crystal	space group	case	theory	remark	result	experiment
orthorhombic AgC₆F₅ ((pentafluorophenyl)silver(I))	Cmcm, No. 63	-	hybrid DFT (HSE06)	-	computed min. direct gap 4.52 eV; computed band gap in the presence of spin-orbit coupling 3.98 eV	-
tetragonal Zr₂Co₂Zn	P4/mbm, No. 127	-	DFT (r2SCAN)	-	net magnetization 0.0 μB/atom	-
HoZn2	Imma	-	DFT (r2SCAN)	-	K0 76 GPa	-
FeCo3Ni3	R3m	-	DFT (r2SCAN)	-	net magnetization 1.5 μB/atom	-
orthorhombic Au₃InBi₂	Cmcm, No. 63	-	r2SCAN+rVV10	-	shear modulus μ 20 GPa; Young's modulus 56 GPa	-
CrB-type SrSi	Cmcm	-	r2SCAN+rVV10	-	enthalpy of formation -0.6 eV per atom	formation enthalpy = -103.4 kJ/mol (powder, 298 K, Knudsen effusion mass spectrometry and weight loss)
Sc5Ir4Ag	P4/mmm	(001) surface	DFT (r2SCAN)	-	r²SCAN adsorption energy of H₂O -1.02 eV; r²SCAN adsorption energy of NH₃ -0.99 eV; E_ads(H₂O) − E_ads(NH₃) (r2SCAN) -0.028 eV	-
tetragonal Mg₄In₂N	I4₁/amd, No. 141	(100)-oriented surface	DFT (r2SCAN)	-	surface energy σ 0.9 J m⁻²	-
monoclinic TlGe₃SbTe₅	Cm, No. 8	(010)-oriented surface	r2SCAN+rVV10	perhaps lowered by a distortion	surface energy σ 0.4 J m⁻²	-
orthorhombic Hf₂ZrGe₂	Cmmm, No. 65	-	DFT (r2SCAN)	-	shear modulus μ 91 GPa; Young's modulus 224 GPa	-
triclinic Ti₄Nb₃Mo₂	P-1, No. 2	(01-3)-oriented surface	DFT (r2SCAN)	-	surface energy σ 2.2 J m⁻²	-
orthorhombic SnIBr (tin(II) bromide iodide)	Pnma, No. 62	-	r2SCAN+rVV10	-	net magnetization 0.0 μB/atom	-
InAlN2	Pmc21	-	hybrid DFT (HSE06)	-	computed VBM–CBM gap 2.5 eV	Al0.5In0.5N (alloy, wurtzite, P63mc): optical gap = 2.56 eV (film, sputtered on sapphire, degenerate n-type 10^20-10^21 cm-3, Burstein-Moss shifted)
Y7Ag3	P63mc	(21-30) surface	DFT (r2SCAN)	-	surface energy σ 1.0 J m⁻²	-
orthorhombic Ca₃MgO₄	Cmmm, No. 65	-	DFT (r2SCAN)	-	high-frequency dielectric constant ε∞ (r2SCAN) 3.48	-
orthorhombic Sc₂WRu₃	Cmmm, No. 65	-	DFT (r2SCAN)	-	K0 194 GPa	-